1. trigonal MgCoIO<sub>6</sub> (#149): r²SCAN calculated min. direct gap 2.26 eV, calculated E<sub>g</sub>^SOC 2.12 eV
2. Ag3OsF8 (P2): HSE06 calculated min. direct gap 1.46 eV
3. La2ThPN5 (I4/mcm): HSE06 calculated min. direct gap 2.24 eV, calculated E<sub>g</sub>^SOC 2.06 eV, calculated min. direct gap (incl. SOC) 2.18 eV
4. orthorhombic KLiIn<sub>2</sub>O<sub>4</sub> (#63): r²SCAN calculated min. direct gap 1.82 eV
5. orthorhombic TlSnPS<sub>4</sub> (#33): HSE06 calculated min. direct gap 2.22 eV, calculated E<sub>g</sub>^SOC 2.08 eV, calculated min. direct gap (incl. SOC) 2.08 eV
6. triclinic Cl8 Fe2 Mn1 Tl1 (P1, No. 1): r²SCAN+U+rVV10 calculated min. direct gap 0.98 eV, calculated E<sub>g</sub>^SOC 0.96 eV
7. monoclinic Rb1 Se4 Tl2 U1 (P2/m, No. 10): HSE06 calculated min. direct gap 1.18 eV
8. orthorhombic Rb<sub>2</sub>LiInAs<sub>2</sub> (#72): HSE06 calculated min. direct gap 1.53 eV, calculated E<sub>g</sub>^SOC 1.41 eV
9. triclinic BaFe<sub>2</sub>(PO<sub>4</sub>)<sub>2</sub> (#1): GW (G0W0 from HSE06) calculated min. direct gap 4.79 eV, calculated E<sub>g</sub>^SOC 4.79 eV, renormalisation factor Z at the valence-band maximum 0.75, quasiparticle residue at the bottom of the conduction band 0.77 [experiment: BaFe2(PO4)2 (R-3): optical gap = 1.5 eV (optical spectroscopy)]
10. monoclinic KLiMg<sub>2</sub>Br<sub>6</sub> (#15): r²SCAN+rVV10 calculated min. direct gap 4.70 eV
11. rhombohedral Co<sub>2</sub>Sn<sub>3</sub>S<sub>3</sub> (#148): HSE06 calculated min. direct gap 1.23 eV, calculated E<sub>g</sub>^SOC 0.99 eV, calculated min. direct gap (incl. SOC) 1.23 eV
12. monoclinic Li<sub>2</sub>GeSe<sub>3</sub> (#9): HSE06 calculated min. direct gap 2.21 eV, calculated E<sub>g</sub>^SOC 2.15 eV
13. orthorhombic SrPdP (#26): HSE06 calculated min. direct gap 0.59 eV, calculated E<sub>g</sub>^SOC 0.50 eV, calculated min. direct gap (incl. SOC) 0.53 eV
14. trigonal Fr<sub>3</sub>Br<sub>2</sub>Cl (#164): HSE06 calculated min. direct gap 5.19 eV, calculated E<sub>g</sub>^SOC 4.86 eV, calculated min. direct gap (incl. SOC) 4.97 eV
15. NaZn(OH)3 (P42bc): HSE06 calculated min. direct gap 5.27 eV, calculated E<sub>g</sub>^SOC 5.21 eV
16. RbSrCuF6 (Imma): HSE06 calculated min. direct gap 3.50 eV